First-principles data

Crystal; Space group; System; measured; Method; Average volume per atom [A^3/atom]
FeZr2; I4/mcm, #140; -; volume = 19.01 Å³/atom (diffraction); HISS; 18.6
ordered RuAl2.25In0.75; P2/m, #10; -; -; PBEsol; 18.1
MgCd3Te4; P-43m; -; -; LDA; 33.1
Cs2Ge2O3; R-3m, #166; -; -; LDA; 21.9
AlBN2; P3m1, #156; under 4 GPa pressure; -; PET-OMat-S+D3(BJ) (machine-learned potential); 8.1
RbCN; Pmmn, #59; -; -; MACE-MPA-0 (machine-learned potential); 26.1
Mg3ScS4; Cmmm, #65; -; -; rev-vdW-DF2; 17.6
ordered Sn0.75Si0.25O2; Immm, #71; -; -; PBEsol; 11.1
Al2Te5; Cmc2_1, #36; (001)-plane biaxial strain: -1%; -; HSE06+D3; 32.6
ordered NaBr0.75I0.25; Pm-3m, #221; -; -; PET-OMAD-S (machine-learned potential); 28.0
RuPdAs; F-43m, #216; -; -; r²SCAN+rVV10; 15.7
Cs2RbK3At6; Cm; -; -; optB88-vdW; 52.6
antiperovskite Mn4N; Pm-3m; -; volume = 11.57 Å³/atom (diffraction); r²SCAN+rVV10; 12.6
SrAg2GeP; I4mm, #107; -; -; r2SCAN; 20.8
ZrIrLiAl; F-43m; -; -; HSE06; 15.5
Ba2RuN2; I4/mmm, #139; -; -; SCAN+rVV10; 22.4